Calculated properties

M-type GdTaO4 in C2/c | hybrid DFT (HSE06) | net moment 1.17 μB per atom [measured: saturation moment per atom 1.147 μB (powder, saturating magnetisation at 2 K and 9 T)]
lanthanum gold silicide LaAuSi in P-6m2, (11-20)-oriented surface, film 4.3 angstroms in thickness | DFT-PBEsol | work function 3.66 eV
indium gallium sulfide InGa5S6 in P3m1, Pb_In center, sublattice concentration 1/4 | r2SCAN+D3(BJ) (remark: doubtful: the moment doesn't fit the electron count, so bands are partly filled on this k-mesh) | net spin moment of the cell 0.778 μB | largest spin moment on one atom 0.154 μB
RbCaBrI2 in P21/m | DFT-PBEsol | lowest optical phonon at the zone centre (negative if imaginary) 33.31 cm⁻¹
Ru-Ni-Ga compound RuNi2Ga3 in P4/mmm, (101)-oriented surface, film 8.4 angstroms in thickness | HISS+SOC | density of states within about 0.2 eV of the Fermi level 0.271 states/eV per atom
WMo3SSe7 in Pm, V_Mo^× center (site 3 of 3), 24-site supercell | rVV10 | theoretical widest gap near the Fermi level 0.207 eV | theoretical gap between filled and empty levels 0.000 eV
bismuth indium oxide BiInO3 in Pnma, Ge_Bi center, sublattice concentration 1/8 | DFT-PBEsol | net spin moment of the cell 1 μB | largest spin moment on one atom 0.158 μB
rock-salt InAs, Mo_In center, sublattice concentration 1/16 | DFT-PBEsol (remark: doubtful) | substitution energy 0.43 eV
WN in P63mc, Bi substituting for W (site 2 of 2), 1 in 16 | DFT (r2SCAN) (remark: doubtful: two programs disagree under PBEsol) | substitution energy 5.84 eV
FrNa2SbS4 in I-42m, P_Sb center, sublattice concentration 1/4 | r2SCAN+rVV10 | substitution energy -0.63 eV
A15 Nb3Pt in Pm-3n, Si substituting for Pt, 1 in 8 | r2SCAN+SOC | substitution energy -0.28 eV
copper silicide Cu3Si in Pmmn, Fe_Cu center (site 1 of 2), sublattice concentration 1/24 | vdW-DF2 (remark: doubtful: it includes the strain energy of another functional's geometry) | substitution energy 0.03 eV
Sn2Pt2S7Te in Cm, neutral S vacancy (site 1 of 5), 24-atom cell, from the pure elements | hybrid DFT (HSE06) (remark: doubtful: it includes the strain energy of another functional's geometry) | defect formation energy 1.38 eV
titanium molybdenum gallium carbide TiMo2GaC2 in P63/mmc, Ga_C^× center, 48-site supercell | DFT (r2SCAN) | mean outward shift of the defect site's first shell of neighbours 0.208 Å | largest shift of a host atom 0.258 Å
titanium cobalt sulfide Ti6CoS2 in P-62m, (10-10)-oriented surface, film 5.8 angstroms in thickness | vdW-DF-cx (remark: doubtful: it includes the strain energy of another functional's geometry) | surface energy 1.96 J/m²
Pb3SnS4 in R-3m, (10-10) surface, 3.6 Å film | hybrid DFT (HSE06) | ionization potential 4.84 eV
W2TiMoTe8 in P-6m2, neutral Te vacancy (site 4 of 4), 36-atom cell, from the pure elements | r2SCAN+rVV10+SOC (remark: doubtful: it includes the strain energy of another functional's geometry) | defect formation energy 0.46 eV
niobium sulfide Nb5S4 in I4/m, P_S center, sublattice concentration 1/12 | rMS-RPBEl | density of states within about 0.4 eV of the Fermi level 0.477 states/eV per atom
ScIr2Ga4 in R-3m, neutral Ir-on-Ga antisite (10-fold site), 49-atom cell | HSE12s | density of states within about 0.4 eV of the Fermi level 0.327 states/eV per atom
titanium zinc antimonide Ti2ZnSb3 in P-4m2, V_Sb^× center (5-fold site), 24-site supercell | DFT-PBEsol | density of states within about 0.4 eV of the Fermi level 0.736 states/eV per atom
Mg-Au-Zn compound MgAuZn2 in I4/mmm, Cd_Zn center, sublattice concentration 1/16 | PET-OMAD-S (machine-learned potential) | substitution energy 0.19 eV
barium copper arsenide BaCuAs in P-6m2 | PBEsol+D3 | density of states within about 0.4 eV of the Fermi level 0.382 states/eV per atom
Y2Pt6Al, (001) film, about 12 Å thick (on the ordered crystal's own axes), with Cu for the outermost Pt | DFT-PBEsol | work function 4.27 eV
CsCoF3 in P63/mmc | r2SCAN+rVV10 | net moment 0.60 μB per atom
Ta2Nb4As3P3 in Cm | DFT (r2SCAN) | lattice constant a 12.08 Å | lattice constant b 3.413 Å | lattice constant c 10.12 Å
Ba3SnS4 in Pmm2, neutral S vacancy (next to 6 Ba), 32-atom cell, from the pure elements | DFT-PBEsol | defect formation energy 4.26 eV
Hf-Ta-Ni compound Hf3TaNi2 in Fmm2, (110)-oriented surface, film 8.8 angstroms in thickness | DFT-PBEsol | theoretical band gap 0.00 eV
Hf2S2SeTe in P1 | HSE06+D3(BJ) | density of states within about 0.4 eV of the Fermi level 0.106 states/eV per atom
lanthanum nickel antimonide La2NiSb in Pnma, (010)-oriented surface, film 11.2 angstroms in thickness | hybrid DFT (HSE06) | work function 3.10 eV
Ga2AlPAs2 in P3m1 | r2SCAN+D4+SOC | theoretical widest gap near the Fermi level 1.469 eV | theoretical gap between filled and empty levels 1.469 eV
tolbachite (CuCl2), two-dimensional crystal, 1L | PBEsol+D3(BJ) | theoretical band gap 0.00 eV
ScBr2I in C2/m, two-dimensional crystal, 2-layer slab | HISS | theoretical smallest direct gap 4.363 eV